{"formula": "(001)-oriented rocksalt FNa surface", "case": "4.5 Å slab", "xc": "PET-MAD-S 1.6 (machine-learned potential)", "γ_surf [J/m2]": 0.4}
{"formula": "epsilon-NTa", "sg": "P-62m", "xc": "PBE", "volume per atom [A^3/atom]": 12, "experimental value": "volume 11.34 Å³/atom (diffraction)"}
{"formula": "Ba2HfO12Sr2Zr3", "sg": "P-1", "xc": "HSE06", "computed bandgap [eV]": 5.0}
{"formula": "N2SiZn", "sg": "R3m", "case": "V(Zn)⁰, 28-atom supercell", "xc": "HSE06", "computed energy of the lowest unoccupied state relative to the highest occupied state [eV]": 1.111, "maximum local spin moment [μB]": 0.398}
{"formula": "HfTiSi2", "sg": "P21/m", "case": "(010) surface, 3.7 Å film", "xc": "PBEsol", "electronic density of states near the Fermi level (within about 0.2 eV) [states/eV per atom]": 0.769}
{"formula": "(110)-oriented B3 AlAs surface", "case": "10.0 Å slab", "xc": "MS2", "γ_surf [J/m2]": 0.9}
{"formula": "(0001)-oriented alpha-Co surface", "case": "6.0 Å slab", "xc": "PBE", "net magnetization [μ_B/atom]": 1.7}
{"formula": "TiVO4", "sg": "Cmmm", "xc": "vdW-DF2", "computed bandgap [eV]": 0.0}
{"formula": "(100)-oriented MoSi4W surface", "sg": "Cmmm", "case": "9.1 Å slab", "xc": "PBE", "electronic density of states near the Fermi level (within about 0.2 eV) [states/eV per atom]": 0.483}
{"formula": "(11-20)-oriented AlLiS2 surface", "sg": "R3m", "case": "7.5 Å slab", "xc": "vdW-DF-cx", "ionization energy [eV]": 6.0}
{"formula": "BiC2GaTi4", "sg": "P-6m2", "xc": "LDA", "electronic density of states near the Fermi level (within about 0.4 eV) [states/eV per atom]": 0.561}
{"formula": "(11-20)-oriented CGe5Si2 surface", "sg": "P3m1", "case": "9.4 Å slab", "xc": "LDA", "electron affinity (EA) [eV]": 4.5}
{"formula": "AgBiCl2O", "sg": "Cmcm", "case": "ultrathin sheet, 1 layer thick", "xc": "HSE06@PBE", "computed bandgap [eV]": 2.6}
{"formula": "Cd2Mg3S3Se3Zn", "sg": "P31m", "xc": "SevenNet-l3i5+D3(BJ) (machine-learned potential)", "transverse sound velocity v_t of the polycrystalline aggregate [km/s]": 1.963, "Θ_D (elastic) [K]": 227.2}
{"formula": "Cd3S4Zn", "sg": "P-43m", "case": "V(S)⁰, 32-atom supercell", "xc": "PBEsol", "mean outward relaxation of the nearest neighbours around the defect [Å]": -0.257, "displacement d_max of the most displaced host atom [Å]": 0.565}
{"formula": "Rh3Al", "sg": "P63/mmc", "case": "(0001) surface, 6.5 Å film", "xc": "BLYP", "WF [eV]": 4.5}
{"formula": "(001)-oriented FLi surface", "sg": "Fm-3m", "case": "17.6 Å slab", "xc": "PBE+D3(BJ)", "γ_surf [J/m2]": 0.7, "experimental value": "FLi (Fm-3m): surface energy 0.34 J/m² (experimental)"}
{"formula": "GeO4Si", "sg": "I41md", "case": "Si(Ge)⁰, 48-atom supercell, referenced to the pure elements", "xc": "revPBE", "remark": "doubtful: it includes the strain energy of another functional's geometry", "formation energy [eV]": -3.1}
{"formula": "(11-20)-oriented Al2AsP surface", "sg": "R3m", "case": "3.9 Å slab", "xc": "PBEsol", "γ_surf [J/m2]": 0.7}
{"formula": "(010)-oriented AsPTiW surface", "sg": "Imm2", "case": "5.0 Å slab", "xc": "PET-OMAD-S (machine-learned potential)", "γ_surf [J/m2]": 2.4}
{"formula": "romarchite (OSn)", "case": "ultrathin sheet, 3-layer", "xc": "vdW-DF", "electron affinity (EA) [eV]": 2.8, "experimental value": "OSn (P4/nmm): electron affinity 3.8 eV (printed film about 4 nm thick, UPS)"}
{"formula": "CsI3", "sg": "Pnma", "case": "S substituting for I (4-fold site), 1 in 24", "xc": "PBEsol", "unit cell dimension a [Å]": 10.62, "b-axis lattice constant [Å]": 6.801, "unit-cell edge length c [Å]": 10.23, "mean distance between the dopant and its 2 nearest neighbours [Å]": 2.634, "ΔV/V (per-atom volumes) [%]": -0.046}
{"formula": "beta-Ga2O3", "sg": "C2/m", "case": "(001) surface, 22.6 Å film", "xc": "PBEsol", "γ_surf [J/m2]": 1.2}
{"formula": "HgS3Sb", "sg": "P-1", "case": "ultrathin sheet, 2-layer", "xc": "HSE06@PBE", "computed minimum direct band gap [eV]": 1.881}
{"formula": "SSeSn", "sg": "P2/m", "case": "ultrathin sheet, 3-layer", "xc": "optB88-vdW", "ionization energy [eV]": 6.3}
{"formula": "(001)-oriented MoPt2-type Pt2V surface", "case": "4.2 Å slab", "xc": "r2SCAN", "electronic density of states near the Fermi level (within about 0.2 eV) [states/eV per atom]": 1.644}
{"formula": "monoclinic LaTaO4", "sg": "P21/c", "case": "(001) surface, 11.4 Å film", "xc": "LDA", "mean nearest-neighbour distance [Å]": 1.979, "z_max − z_min of the slab's atomic positions [Å]": 10.64, "smallest interatomic separation [Å]": 1.841}
{"formula": "xenotime-type LuO4P", "case": "Y(Lu), 1 out of 6", "xc": "PBEsol", "substitution energy [eV]": -0.3}
{"formula": "CaClF", "sg": "Pmmn", "case": "biaxially strained by +1.2% in the (100) plane", "xc": "HSE06@PBE", "computed largest spacing between adjacent energy levels near the Fermi level [eV]": 7.398, "computed energy of the lowest unoccupied state relative to the highest occupied state [eV]": 7.398}
{"formula": "Mo4S5Te3", "sg": "P3m1", "case": "V(Te)⁰ (site 1 of 3), 36-atom supercell", "xc": "LDA", "remark": "doubtful", "net magnetic moment of the simulation cell (spin only) [μB]": 0.109, "maximum local spin moment [μB]": 0.028}
{"formula": "(001)-oriented orthorhombic BMo surface", "case": "9.2 Å slab", "xc": "PBE", "electronic density of states near the Fermi level (within about 0.2 eV) [states/eV per atom]": 0.640}
{"formula": "Te2Zr", "sg": "P-3m1", "xc": "r²SCAN+D3(BJ)+SOC", "remark": "doubtful: it includes the strain energy of another functional's geometry", "heat of formation [eV per atom]": -1.0, "experimental value": "formation enthalpy -294.1 kJ/mol, or -1.016 eV/atom (powder, 298.15 K, fluorine combustion calorimetry)"}